DFT results

| Crystal | Space group | Method | Result | experiment |
|---|---|---|---|---|
| KIO4 | I41/a | DFT-HSE06 | calculated direct band gap 4.61 eV; calculated density 3.56 g/cm³; formation energy ΔEcp relative to the most competing phases 95 meV/atom | density = 3.618 g/cm³ (tetragonal, 288 K) |
| orthorhombic SiO2 | C222_1, no. 20 | r²SCAN0 | calculated direct band gap 8.61 eV; calculated density 2.23 g/cm³ | density = 2.26 g/cm³ (α-tridymite); SiO2 (P42/mnm): optical gap = 8.75 eV (single crystal, 290 K, optical absorption threshold) |
| monoclinic Rb4Ra2SnAs4 | Cc, no. 9 | r²SCANh | calculated direct band gap 1.09 eV; calculated E_gap with SO coupling 1.07 eV; calculated density 4.74 g/cm³ | - |
| monoclinic LiAsO3 | C2/c, no. 15 | DFT-HSE06 | calculated direct band gap 5.50 eV; calculated density 3.46 g/cm³ | density = 3.66 g/cm³ (single crystal, pycnometry) |
| rhombohedral CsBaF3 | R3c, no. 161 | DFT-HSE06 | calculated direct band gap 7.60 eV; calculated density 4.30 g/cm³; formation energy ΔEcp relative to the most competing phases 40 meV/atom | - |
| cubic Cs2TlInF6 | Fm-3m, no. 225 | DFT-HSE06 | calculated direct band gap 6.01 eV; calculated density 5.32 g/cm³; formation energy ΔEcp relative to the most competing phases -10 meV/atom | - |
| orthorhombic La3BN4 | Cmc2_1, no. 36 | DFT-r2SCAN | calculated direct band gap 1.18 eV | - |
| monoclinic NaLaMgTeO6 | P2_1/m, no. 11 | DFT-r2SCAN | calculated direct band gap 3.67 eV | - |
| orthorhombic Na2CdSe2 | Ibam, no. 72 | DFT-HSE06 | calculated direct band gap 2.21 eV; calculated density 3.93 g/cm³; formation energy ΔEcp relative to the most competing phases 17 meV/atom | - |
| CsNaSn2 | C2/c | DFT-PBE | calculated direct band gap 0.87 eV | - |
| orthorhombic CsLu3O5 | Cmcm, no. 63 | r²SCANh | calculated direct band gap 4.70 eV; calculated density 8.75 g/cm³; formation energy ΔEcp relative to the most competing phases 121 meV/atom | - |
| monoclinic AuSeCl | P2_1/m, no. 11 | HSE06+D3 | calculated direct band gap 1.66 eV; calculated density 7.59 g/cm³; formation energy ΔEcp relative to the most competing phases 53 meV/atom | - |
| tetragonal Tl2ZnSnSe4 | P4_2/mcm, no. 132 | DFT-HSE06 | calculated direct band gap 0.90 eV | - |
| orthorhombic PbBrCl | Pnma, no. 62 | HSEsol | calculated direct band gap 4.45 eV; calculated density 6.67 g/cm³; formation energy ΔEcp relative to the most competing phases -9 meV/atom | - |
| Cs2AgBiCl6 double perovskite | Fm-3m, no. 225 | DFT-HSE06 | calculated direct band gap 3.84 eV | - |
| monoclinic HgZr2O4F2 | C2/m, no. 12 | r²SCANh | calculated direct band gap 4.99 eV; calculated density 6.16 g/cm³; formation energy ΔEcp relative to the most competing phases 18 meV/atom | - |